First-principles data

Calculations on AlRh3Y (Pm-3m) with DFT (PBEsol) yield a formation energy from the elements of -0.26 eV/atom.

With DFT-LDA, we obtain for Ge2Na (P-3m1) a formation energy from the elements of -0.03 eV/atom.

With DFT (r2SCAN), we obtain for C2SiZr (R3m) (remark: doubtful: it includes the strain energy of another functional's geometry) a formation energy from the elements of -0.10 eV/atom.

Calculations on delafossite CuO2Y (R-3m) with DFT (PBEsol) yield a formation energy from the elements of -2.43 eV/atom.

With DFT (PBEsol), we obtain for B19 MoIr (Pmma) a formation energy from the elements of -0.35 eV/atom.

Calculations on CGa2S (P63/mmc) with PET-OMat-S (machine-learned potential) yield a formation energy from the elements of 0.32 eV/atom.

Calculations on Rh2CuAl (P4/mmm) with PET-OMAD-S (machine-learned potential) yield a formation energy from the elements of -0.52 eV/atom.

Calculations on CWZr (P3m1) with DFT (PBE) yield a formation energy from the elements of -0.39 eV/atom.

With DFT (PBEsol), we obtain for Al3Cu2Ir (P4/mmm) a formation energy from the elements of -0.44 eV/atom.

Calculations on Hf3N4Si (Pm-3m) with PET-OMat-S (machine-learned potential) yield a formation energy from the elements of -1.21 eV/atom.

With DFT (PBE), we obtain for AgCu2Pt (I-4m2) a formation energy from the elements of 0.01 eV/atom.

With DFT (PBE), we obtain for B2 RuAl (Pm-3m) a formation energy from the elements of -0.64 eV/atom. In the lab, RuAl (Pm-3m) shows a formation enthalpy of -109 kJ/mol (calorimetry).